DFT results

With optB88-vdW, we obtain for NaAgO in I4/mmm (under uniaxial strain of +2% in the [001] direction, other dimensions fixed) a computed smallest direct gap of 1.378 eV. With GGA-PBE, we obtain for Bi$_{2}$ScAlO$_{6}$ in P4/mmm (under 4 GPa) a computed smallest direct gap of 1.052 eV. With PBEsol0, we obtain for delafossite CuAlO$_{2}$ in R$\bar{3}$m a computed smallest direct gap of 4.765 eV. Calculations on Te-I (-2.25% [11$\bar{2}$0] uniaxial strain) with r2SCAN meta-GGA yield a computed smallest direct gap of 0.450 eV. In experiments on unstrained Te (P3121), the band gap is 0.33 eV.